DFT results

## GaTeCl (Pnnm, no. 58), two-dimensional structure, 3 layers
GLLB-SC results
calculated E_g^dir: 3.395 eV

## SnGeSe2 (Pmc21), sheet, 3 layers
PBE0@PBE results
calculated E_g^dir: 1.566 eV

## NaCl-type TlBr (110), 4.6 Å film
DFT (PBEsol) results
calculated E_g^dir: 3.436 eV
experimental value: bulk TlBr (Pm-3m): smallest direct gap = 3.05 eV (optical)

## rutile-type SiO2
PBE+D3 results
calculated E_g^dir: 5.053 eV
experimental value: optical gap = 8.75 eV (single crystal, 290 K, optical absorption threshold)

## Y2O3 (Pccn, no. 56)
rSCAN results
calculated E_g^dir: 3.640 eV
experimental value: Y2O3 (Ia-3): band gap = 5.7 eV

## AlBNP (P3m1, no. 156)
HSE06@PBE results
calculated E_g^dir: 2.116 eV

## InP (110), 12.6 Å film
DFT (PBE) results
calculated E_g^dir: 1.001 eV
experimental value: bulk InP (F-43m): band gap = 1.35 eV (300 K)

## Rb2LiRhCl6 (10-10) (P-3m1, no. 164), 6.0 Å film
PBE0@PBE results
calculated E_g^dir: 4.162 eV

## Cs2O, (11-20)-oriented film, about 8 Å thick
r2SCAN meta-GGA results
calculated E_g^dir: 0.880 eV

## SnSi2Ge3 (Imm2, no. 44)
DFT (PBE) results
calculated E_g^dir: 0.576 eV

## orthorhombic ZnSiN2
HSE06@PBE results
calculated E_g^dir: 4.973 eV

## trigonal LiNbO3
HSE06@PBE results
calculated E_g^dir: 5.516 eV
experimental value: smallest direct gap = 4.12 eV (optical absorption)